ZrAgGa₂ (P4/mmm, no. 123) (-1.5% biaxial strain in the (001) plane) was studied in LDA, where its N(E) within ~0.2 eV of EF equals 0.349 states/eV per atom, its mean Fermi speed equals 6.336 10⁵ m/s, its E(ε) − E(0) equals 5.255 meV atom⁻¹ and its mean in-plane stress (negative in compression) equals -3.261 GPa.

Within r²SCAN, MgCdZn₂S₄ (P4̄2m, no. 111) is found to have a CBM effective mass of 0.21 mₑ.

Within HSE, NiAs-type BaO (P63/mmc) is found to have a calculated bandgap of 3.8 eV. As measured, BaO (Fm-3m) has a band gap of 4.2 eV (single crystal).

PdIrGe (P4/nmm, no. 129) was studied in HSE, where its calculated bandgap equals 0.0 eV.

Within r²SCAN, BaCaCdSe₃ (Cmcm, no. 63) is found to have a direction-averaged hole mass mh (harmonic mean) of 0.550 mₑ.

Within r²SCAN, HgGaAsTe (Cm) is found to have an atomic volume of 29 Å3/atom.

Within HSE, ZnBe₄S₂Se₃ (Imm2, no. 44) is found to have a calculated bandgap of 3.3 eV.

Within GGA-PBEsol, BaWSe₄ (I4₁/amd, no. 141) (+2% biaxial strain in the (001) plane) (remark: doubtful) is found to have an average high-frequency dielectric constant of 5.644 and an isotropically averaged refractive index n(λ → ∞) of 2.376.

Within HSE, ZnP₂ (I4₁22, no. 98) (on the lattice of CdP2) is found to have a calculated bandgap of 1.0 eV. In the lab, unstrained ZnP2 (black modification (type 2)) shows a band gap of 1.6 eV (single crystal, 2 K, from C exciton series, E parallel to c).

TiAl3-type TaNi₃ (+1.2% biaxial strain in the (100) plane) was studied in EAM (force field), where its atomic volume equals 12 Å3/atom. When unstrained TaNi3 (I4/mmm) is measured, the volume is 12.26 Å³/atom (diffraction).

Within GAM, LiPtIn2 (Fm-3m) is found to have a N(E) within ~0.2 eV of EF of 0.233 states/eV per atom and a mean Fermi speed of 11.74 10⁵ m/s.

PbGeSi₆ (Amm2, no. 38) was studied in r²SCAN, where its atomic volume equals 22 Å3/atom.

Within r²SCAN, TaGa₂Al₃ (P4̄m2, no. 115) is found to have a crystallographic density Dx of 6.628 g cm⁻³, a mean distance to the closest neighbouring atom of 2.609 angstrom, an a-axis length of 3.889 angstrom, a cell length c of 6.648 angstrom and a mean distance d_avg of the 12 nearest atoms from the Ta site of 2.803 angstrom.

Within GGA-PBEsol, CsSiS3 (P-1) is found to have a static dielectric constant of 8.

Within AM05, kotulskite (PdTe) (P6₃/mmc, no. 194) (-2.25% uniaxial strain along [0001]) (remark: without LO-TO splitting) is found to have a highest phonon wavenumber at q = 0 (without LO–TO splitting) of 210 cm⁻¹.

Within r²SCAN, Y₃LuAg₂O₄ (Amm2, no. 38) is found to have an atomic volume of 18 Å3/atom.